Computed values

* L12 ScIr3 in Pm-3m: r2SCAN calculated electronic band gap 0.00 eV
* Sc4Se4S in I4/m: r2SCAN calculated electronic band gap 0.00 eV
* Mg<sub>2</sub>Al<sub>4</sub>B<sub>2</sub>O<sub>11</sub> in C2/c: r2SCAN calculated electronic band gap 5.74 eV
* CsNdIr<sub>4</sub>Si<sub>4</sub> in P4/nmm: r2SCAN (remark: 4f levels left out) calculated electronic band gap 0.00 eV
* MgGe4Te2 in R-3m: HSE06 calculated electronic band gap 0.00 eV
* Mg<sub>3</sub>Sc<sub>6</sub>Hf<sub>2</sub>Te<sub>16</sub> in P-3m1: HSE06 calculated electronic band gap 1.13 eV
* calcite-type gallium borate in R-3c: DD-r2SCANH with spin-orbit coupling calculated electronic band gap 7.86 eV
* cuprite-type silver(I) oxide: HSE06 calculated electronic band gap 1.14 eV; vs experiment: band gap = 1.2 eV (approximate value)
* Y<sub>2</sub>HfS<sub>5</sub> in Pnma: HSE06 calculated electronic band gap 2.03 eV
* BaSrSmAgO5 in Pmc21: r2SCAN (remark: 4f levels left out) calculated electronic band gap 1.38 eV
* LiP<sub>3</sub>H<sub>2</sub> in Cc: HSE06 calculated electronic band gap 2.87 eV
* Zn<sub>2</sub>SnSiP<sub>4</sub> in I-4: DD-RSH-CAM with spin-orbit coupling calculated electronic band gap 2.01 eV
* BiScO<sub>4</sub> in Cmmm: HSE06 calculated electronic band gap 1.80 eV
* Sr<sub>4</sub>Bi<sub>3</sub>F<sub>17</sub> in R-3: r2SCAN+rVV10 calculated electronic band gap 5.42 eV
* Ag2Se in Cmcm: r2SCAN calculated electronic band gap 0.00 eV; vs experiment: Ag2Se (P212121): band gap = 0.2 eV (polycrystal)
* SnGeTeS in R3m: HSE06 calculated electronic band gap 0.67 eV
* Pb<sub>2</sub>CdS<sub>3</sub> in P-3m1: DD-r2SCANH with spin-orbit coupling calculated electronic band gap 1.07 eV
* Ba<sub>3</sub>ThB<sub>24</sub> in Im-3m: r2SCAN calculated electronic band gap 0.00 eV
* Sn<sub>2</sub>SF<sub>2</sub> in I4/mmm: HSE06 calculated electronic band gap 0.58 eV
* Nb<sub>2</sub>SiSe<sub>2</sub> in P6<sub>3</sub>/mmc: r2SCAN calculated electronic band gap 0.00 eV
* Ni4Cu7Zn in P63: HSE06 calculated electronic band gap 0.00 eV
* Ga<sub>5</sub>Al<sub>3</sub>GeO<sub>14</sub> in Cm: r2SCAN calculated electronic band gap 3.59 eV
* Na<sub>4</sub>B<sub>3</sub>C<sub>21</sub> in Amm2: r2SCAN calculated electronic band gap 0.00 eV
* K<sub>6</sub>Na<sub>6</sub>C<sub>28</sub>H<sub>9</sub> in P3: r2SCAN+rVV10 calculated electronic band gap 0.00 eV